Simulation summary

formula; space group; case; theory; remark; result; lab value
Ga2AsSb; Cm; -; PET-OMat-S (machine-learned potential); -; energy of formation 0.02 eV per atom; -
collinsite (Ca2MgH4P2O10); -; ε_biax = -1% in the (001) plane; PBEsol; -; "longest distance from Ca to its first shell of neighbours 2.711 Å; strain normal to the (001) plane 0.662 %"; -
Rb4TiSe4; No. 215; -; HSE06; -; calculated band gap 3.21 eV; -
CoAl; P63/mmc; spins ferromagnetic; PBE; -; net moment 0.30 μB per atom; -
Sn2TiSe3Te3; No. 156; -; optB88-vdW; -; energy of formation -0.41 eV per atom; -
TaNb2AsO10; No. 6; -; PBE; -; mean electron mass 1.25 electron masses; -
InGa3O6; No. 146; ε_biax = +1% in the (0001) plane; GLLB-SC; -; calculated smallest direct gap 4.464 eV; In0.5Ga1.5O3 (alloy, monoclinic beta-Ga2O3 type (dominant), C2/m): band gap 4.55 eV (film)
Ni7Ru; No. 229; -; PBE; -; net moment 0.53 μB per atom; -
Cd4S2SeTe; No. 156; -; r2SCAN+rVV10; -; mean electron mass 0.11 electron masses; -
GeSe (germanium selenide); -; 2D sheet, -3% in-plane biaxial strain; LDA; without LO-TO splitting; top optical phonon 224 cm⁻¹; -
Hf3SiO8; No. 71; under uniaxial strain of -0.8% in the [010] direction; PBEsol; -; volume 11.1 Å³ per atom; -
Al4P3As; No. 38; -; PBEsol; -; hole mass (harmonic mean over directions) 0.308 m_e; -